compound, symmetry, case, experiment, theory, remark, result
tetragonal HfO₂, -, uniaxial [001] strain of +1%, -, GGA-PBE, -, lowest optical phonon at the zone centre (negative if imaginary) 28.86 cm⁻¹
GaAl₃PAs₃, No. 160, -, -, GGA-PBE, -, volume 22.9 Å³ per atom
clinopyroxene MgGeO₃, -, -, "volume = 10.88 Å³/atom (293 K, diffraction)", PBEsol+D3(BJ), -, volume 10.9 Å³ per atom
MnGa4, Im-3m, -, -, rVV10, -, net moment 0.00 μB per atom
TaW₂MoP₄, No. 25, uniaxial [100] strain of +1%, -, SevenNet-0 (machine-learned potential), -, "energy relative to the unstrained cell 0.558 meV/atom; uniaxial stress, positive in tension 1.183 GPa"
Zr₂TaNbN₄, No. 25, -, -, r²SCAN+rVV10, -, density of states within about 0.2 eV of the Fermi level 0.308 states/eV per atom
ordered Ge₀.₈₇₅Si₀.₁₂₅, No. 25, "+3% biaxial strain in (100), no Poisson relaxation", -, GGA-PBE, -, calculated band gap 0.00 eV
ordered Hg₀.₅Mg₀.₅S, No. 156, -, -, PBE+D3(BJ), -, bulk modulus 58 GPa
AlSbO₃, No. 221, -, -, GGA-PBE, -, energy of formation -1.86 eV per atom
Mg₂PtPb, No. 194, -, -, DFT-LDA, -, volume 20.0 Å³ per atom
ZrFeSi₂, No. 71, -, -, GGA-PBE, -, largest spin moment on one atom 0.180 μB
ordered Ga₀.₅Al₀.₅As, No. 8, -, -, vdW-DF-cx, -, volume 23.6 Å³ per atom
Zr₂Nb₃N₅, No. 166, -, -, GGA-PBE, doubtful, density of states within about 0.2 eV of the Fermi level 0.467 states/eV per atom
hexagonal ZnTe, No. 186, -, volume = 27.59 Å³/atom (diffraction), RPBE+U, -, volume 30.3 Å³ per atom
Ti₂NbMoS₈, No. 12, "(100) biaxial strain, ε = -1%", -, GGA-PBEsol, -, calculated band gap 0.00 eV
low clinoenstatite MgSiO₃, -, uniaxial [100] strain of +2.4%, "unstrained MgSiO3 (enstatite, Pbca): band gap = 8.8 eV (300 K, normal-incidence specular reflectance)", r²SCAN, -, calculated band gap 5.43 eV
L11 PdPt, R-3m, -, -, GGA-PBEsol, doubtful, density of states within about 0.4 eV of the Fermi level 1.537 states/eV per atom
ordered WS₁.₅Se₀.₅, No. 156, "(0001) biaxial strain, ε = +2.4%", -, PBE+D3(BJ), doubtful, static permittivity 12.4
Ga₃SbTe₆, -, sheet, -, GGA-PBEsol, doubtful, electron affinity 4.65 eV
ordered Ta₀.₆Nb₀.₄C, No. 166, "+2% strain along [112̄0], no Poisson relaxation", -, GGA-PBEsol, -, mean distance to the nearest neighbour 2.219 Å; shortest distance from Nb to its first shell of neighbours 2.221 Å; longest distance from Nb to its first shell of neighbours 2.255 Å
NbWHf₂O₈, No. 6, -, -, r²SCAN, -, density of states within about 0.4 eV of the Fermi level 0.360 states/eV per atom
BeCoCrO₄, No. 62, -, -, PBE+U, -, volume 8.9 Å³ per atom
Pb₄Sn₂Nb₂O₁₃, No. 44, -, -, MACE-MPA-0 (machine-learned potential), without LO-TO splitting, top optical phonon 765 cm⁻¹
Cs₂FeCdC₆N₆, No. 225, "(001) biaxial strain, ε = +2.4%", -, SevenNet-0 (machine-learned potential), -, "energy relative to the unstrained cell 3.967 meV/atom; mean in-plane stress, positive in tension 1.294 GPa"